Calculated properties

crystal	symmetry	experiment	theory	optical dielectric constant calculated with r2SCAN
barium yttrium tantalate	I4/m	-	r²SCAN	4.26
barium tritelluride	P-42_1m	-	r²SCAN	11.27
tellurium dioxide	Fdd2	TeO2 (alpha, tetragonal paratellurite, P41212): electronic permittivity = 5.38 (single crystal, along c, 300 K, FT-IR reflectance)	r²SCAN	4.22
Cs3Sn2Br9	P3m1	-	r²SCAN	5.10
KWB3O8	P1	-	r²SCAN	2.70
GaRh3O6	R3	-	r²SCAN	10.14
monoclinic sodium antimony disulfide	C2/c	-	r²SCAN	7.34
KLaSiS4	P21	-	r²SCAN	4.26
InSbO3	R3m	-	r²SCAN	4.09
Rb3TaSe4	Pnma	-	r²SCAN	3.82
Tl3SbTe3	P1	-	r²SCAN	18.39
Na2TiO3	C2/c	-	r²SCAN	3.09
radium iodide	Fm-3m	-	r²SCAN	3.46
Cs2GeBr2F4	I4/mmm	-	r²SCAN	2.61
cadmium metaarsenate	P-31m	-	r²SCAN	3.77
Ba2NF	I41/amd	-	r²SCAN	6.26
rutile-type zirconia	-	ZrO2 (phase not stated): electronic permittivity = 4.8 (from refractive index squared)	r²SCAN	4.67
CsWAsO6	P3	-	r²SCAN	3.45
Hg2Zn2(SO4)3	C2/c	-	r²SCAN	3.22
zincblende boron phosphide	-	electronic permittivity = 8.2 (zinc-blende)	r²SCAN	8.74
CaTa2O6	P-3	-	r²SCAN	3.94
GaGeSiAs	R3m	-	r²SCAN	12.60
Li5AsS4Cl2	Amm2	-	r²SCAN	3.84
chalcopyrite copper gallium diselenide	I-42d	electronic permittivity = 7.3 (298 K, from refractive index squared)	r²SCAN	9.61